GaBAs2 (P-4m2)
functional: RPBE
calculated lowest direct band-gap energy E_dir: 0.698 eV

cubic calcium fluoride, under uniaxial strain of +1% in the [001] direction
functional: HSE06@PBE
calculated lowest direct band-gap energy E_dir: 9.725 eV
measured: unstrained CaF2 (fluorite, Fm-3m): smallest direct gap 11.7 eV (single crystal, Γ15-Γ1 interband transition, above exciton peak, reflection spectra)

half-Heusler niobium iron antimonide, 12 GPa
functional: GW (G₀W₀@PBE)
calculated lowest direct band-gap energy E_dir: 1.005 eV

O3-NaScO2 (R-3m)
functional: PBEsol
calculated lowest direct band-gap energy E_dir: 4.730 eV

silicon, 1.5 GPa
functional: HSE06
calculated lowest direct band-gap energy E_dir: 3.328 eV
measured: Si (Fd-3m) at ambient pressure: smallest direct gap 3.3 eV (298 K)

KLiTe (P4/nmm)
functional: GW (G₀W₀@PBE)
calculated lowest direct band-gap energy E_dir: 3.925 eV

GaAl2N3 (I4/mmm), (100)-plane biaxial strain: -0.75%
functional: r²SCAN
calculated lowest direct band-gap energy E_dir: 4.215 eV
measured: GaAl2N3 (alloy, P63mc): band gap 4.87 eV (film, optical transmittance and reflectance)

GaBNP (P3m1), (0001)-plane biaxial strain: +1.2%
functional: HSE06@PBE
calculated lowest direct band-gap energy E_dir: 1.291 eV

boron nitride (Fmm2)
functional: GW (G₀W₀@PBEsol)
calculated lowest direct band-gap energy E_dir: 6.247 eV
measured: BN (hexagonal (h-BN), P63/mmc): smallest direct gap 6.4 eV (film, 300 K, photocurrent spectroscopy)

indium phosphide, under uniaxial strain of +2.4% in the [110] direction
functional: HSE06@PBE
calculated lowest direct band-gap energy E_dir: 1.192 eV
measured: unstrained InP (zincblende, F-43m): band gap 1.34 eV (300 K, direct)

cassiterite (tin dioxide), (001) in-plane biaxial strain of +2.25%, no out-of-plane cell relaxation
functional: PBEsol
calculated lowest direct band-gap energy E_dir: 0.545 eV
measured: unstrained SnO2 (rutile, P42/mnm): band gap 3.5 eV

KTaO3 (Pm-3m), -1.5% uniaxial strain along [001]
functional: HSE06@PBE
calculated lowest direct band-gap energy E_dir: 4.555 eV
measured: unstrained KTaO3 (Pm-3m): smallest direct gap 4.15 eV (295 K, spectroscopic ellipsometry)

ScAl2N3 (P3m1)
functional: LDA
calculated lowest direct band-gap energy E_dir: 3.006 eV

ceria (CeO2) (Fm-3m), +1.5% biaxial strain in the (001) plane, other dimensions held
functional: WC
calculated lowest direct band-gap energy E_dir: 1.922 eV
measured: unstrained CeO2 (fluorite, Fm-3m): smallest direct gap 3.37 eV (powder, diffuse reflectance)

hexagonal cadmium selenide, 1.5 GPa
functional: PBE0
calculated lowest direct band-gap energy E_dir: 2.127 eV
measured: CdSe (P63mc) at ambient pressure: band gap 1.7 eV (300 K)

Al2BAs3 (I-4m2), (110)-plane biaxial strain: -0.5%
functional: HSE06
calculated lowest direct band-gap energy E_dir: 1.571 eV

rock-salt calcium sulfide, (111) in-plane biaxial strain of +1.6%, no out-of-plane cell relaxation
functional: PBE+D3
calculated lowest direct band-gap energy E_dir: 3.155 eV
measured: unstrained CaS (Fm-3m): smallest direct gap 5.3 eV

ordered Sc0.25In0.75N (P3m1)
functional: GW (G₀W₀@PBE)
calculated lowest direct band-gap energy E_dir: 1.064 eV

indium nitride
functional: HSE06+D3(BJ)
calculated lowest direct band-gap energy E_dir: 0.720 eV
measured: band gap 0.7 eV (photoluminescence)

delafossite silver indium oxide, 16 GPa
functional: revPBE
calculated lowest direct band-gap energy E_dir: 1.442 eV
measured: AgInO2 (3-layer polytype, R-3m) at ambient pressure: smallest direct gap 3.0 eV (powder, diffuse reflectance)

sodium indate (R-3m), under uniaxial strain of -0.5% in the [0001] direction
functional: PBEsol
calculated lowest direct band-gap energy E_dir: 2.085 eV
measured: unstrained NaInO2 (R-3m): band gap 3.9 eV (powder)

Ca2ZnN2 (I4/mmm)
functional: GLLB-SC
calculated lowest direct band-gap energy E_dir: 2.508 eV
measured: smallest direct gap 1.9 eV (crystalline Ca2ZnN2, powder)

rhombohedral potassium niobate, (0001)-plane biaxial strain: -2.25%
functional: GW (G₀W₀@PBE)
calculated lowest direct band-gap energy E_dir: 4.021 eV

GaB2N2P (I-4m2), (001)-plane biaxial strain: +3.6%
functional: LDA
calculated lowest direct band-gap energy E_dir: 0.983 eV